Simulation summary

When Al5As3S3 (I212121) is calculated with r2SCAN+rVV10, the volume is 22.3 Å3/atom.
We ran r2SCAN0 on rhombohedral Ba4HfO6 (No. 167) and found that its volume is 18.1 Å3/atom.
When cubic Pt4Ga3Ge5 (No. 215) is calculated with r²SCAN, the volume is 17.8 Å3/atom.
We ran r²SCAN on tetragonal LiCaCd(BF4)F4 (No. 119) and found that its volume is 13.1 Å3/atom.
We ran r²SCAN on Ni5Ir2Al5Si3 (Pmm2) and found that its volume is 12.4 Å3/atom.
We ran HSEsol on monoclinic InAs3O9 (No. 14) and found that its volume is 16.4 Å3/atom.
We ran r2SCAN+rVV10 on trigonal Li7MgBi (No. 156) and found that its volume is 19.4 Å3/atom.
We ran r²SCAN on rhombohedral Ir4Zn2GaSi (No. 166) and found that its volume is 13.3 Å3/atom.
We ran r2SCAN+rVV10 on cubic barium monoxide (No. 216) and found that its volume is 25.6 Å3/atom.
We ran r2SCAN+rVV10 on triclinic Li3SiSe4 (No. 2) and found that its volume is 22.9 Å3/atom.
As measured, GeS2 (P21/c) has a volume of 25.78 Å³/atom (diffraction). We ran r²SCAN on GeS2 (I-42d) and found that its volume is 48.2 Å3/atom.
When cubic CoScTe (No. 216) is calculated with r²SCAN, the volume is 18.1 Å3/atom.